Calculated properties

monoclinic (P21/c) ZrO₂ with Al on 3.12% and Y on 3.12% of cation sites and compensating vacancies on 1.56% of O sites, stress-free, one quasi-random Zr30AlYO63 cell by r2SCAN+rVV10 => effective coordination number of Al 4.9, mean bond length of Al 1.906 Å, effective coordination number of Zr 6.6, mean bond length of Zr 2.139 Å, effective coordination number of Y 6.8, mean bond length of Y 2.259 Å
amorphous HfO2 with 6.7 OH per nm², reaction HfCp(OMe)3 → Hf(C5H5)(OMe)2* + OMe* (HfCp(OMe)3 = (cyclopentadienyl)trimethoxohafnium), 1.19 nm² cell by optB88-vdW//r2SCAN+rVV10 (remark: not checked against measurements; one patch of a glass that a learned potential made) => reaction energy (from the separated reactants to the adsorbed products) -2.24 eV
VSi₂ (space group P6₂22), vanadium interstitial, in an open site, not as a dumbbell, lowest such form found by r2SCAN => relaxation volume (162-site supercell) 21.1 Å³, Bader charge of the interstitial V atom 0.08 e
reaction Ta(N(CH3)2)* + H* → Ta* + HN(CH3)2* on Si-terminated TaSi2(10-12) by harmonic transition-state theory on r2SCAN+rVV10//rev-vdW-DF2 (remark: the same calculation in rev-vdW-DF2 missed its lab check on barriers; the saddle is only one stage's, and another may be higher; DFT didn't follow the whole path) => log10 of the forward rate constant in s⁻¹ (200 °C, per site at unit coverages) -10.7, log10 of the forward rate constant in s⁻¹ (300 °C, per site at unit coverages) -6.6, log10 of the forward rate constant in s⁻¹ (400 °C, per site at unit coverages) -3.6, log10 of the backward rate constant in s⁻¹ (300 °C, per site at unit coverages) 6.2
Be–V pair (neutral atoms, isolated), lowest electronic state found, relative to the separate atoms by scalar-relativistic MP2 (remark: not checked against measurements) => interaction energy (0.07 Å apart) 11605.4 eV, interaction energy (0.1 Å apart) 6848.9 eV, interaction energy (0.125 Å apart) 4820.2 eV, interaction energy (0.15 Å apart) 3567.8 eV, interaction energy (0.2 Å apart) 2127.0 eV, interaction energy (0.25 Å apart) 1345.0 eV
Mo(110)-(2×1)-O (θ = 1/2, 3-fold hollow sites), surface Mo atom (bonded to 2 O and 10 Mo, and to N of the adsorbate; 0.9 Å below the adsorbate-free surface's top heavy atom) beside intact adsorbed NMe3, coverage 0.89 per nm² by PBEsol ΔSCF on r2SCAN+rVV10 geometries (remark: its lab check passed, but had no case like this) => core-level Mo 3d5/2 binding energy (from the Fermi level, calibrated to one measured line) 228.35 eV, core-level Mo 3d5/2 binding-energy shift (relative to the substrate's own line) 0.45 eV
gas-phase ligand exchange Ti(N(CH3)2)4 + AlH(CH3)2 → TiH(N(CH3)2)3 + Al(N(CH3)2)(CH3)2 by ωB97X-D3(BJ) => Ti-N distance (reacting bond in the first reactant) 1.90 Å, Ti-N Mayer bond order (reacting bond in the first reactant) 0.96, Hirshfeld charge on the Ti in the first reactant 0.51 e, Al-H distance (reacting bond in the second reactant) 1.59 Å, Al-H Mayer bond order (reacting bond in the second reactant) 0.94, Hirshfeld charge on the Al in the second reactant 0.55 e
dissociation of MoO₂Br₂ into MoOBr₂ and O in the gas phase by CCSD(T)//ωB97X-D3(BJ) (remark: not checked against measurements; some of this molecule's thresholds have a large triples correction) => bond dissociation energy at 0 K 6.15 eV
Mn substituting for Cu at the (211) twin boundary in θ-CuAl2, 1.36 solute atoms per nm² by LDA + Landauer transport (remark: the same calculation in r2SCAN missed its lab check on pure metals' clean boundaries; may include another fault beside the boundary; what a magnetic solute adds depends strongly on the functional; the functionals differ on the solute's moment; may not be converged) => specific resistance of one spin channel alone (spin up) 1.91 fΩ m², specific resistance of one spin channel alone (spin down) 2.02 fΩ m²
amorphous phase of InGaZnO₄ (3 K/ps quench), O atom (bonded to 1 In, 2 Ga and 1 Zn at 1.86 to 2.56 Å), defect-free, quenched sample 3 by HSE06 on r2SCAN geometries (remark: such values missed their lab check; a learned potential made the glass) => quadrupole coupling C_Q of ¹⁷O -3.35 MHz
amorphous SiO₂ surface bearing 4.1 OH per square nanometre, etch step (*O)3Si(OH) + COF2(g) → (*O)3SiF + COF(OH)(g) (COF2 replacing OH), at a site where one Si atom starts bonded to O at 1.59, O at 1.61, O at 1.64, O at 1.65 Å, 1.45 nm² cell by r2SCAN+rVV10 (remark: one patch of a glass that a learned potential made; one site of one small amorphous model; the surface is metastable, as it has a lower form) => Bader charge of the reacting Si atom at the transition state 3.36 e, Bader charge of the reacting O atom at the transition state -1.30 e, Bader charge of the reacting C atom at the transition state 2.33 e, Bader charge of the reacting F atom at the transition state -0.71 e
antiperovskite Sc₃InN (space group Pm-3m) by r2SCAN => lattice constant a 4.455 Å; vs measured: a = 4.448 Å (diffraction)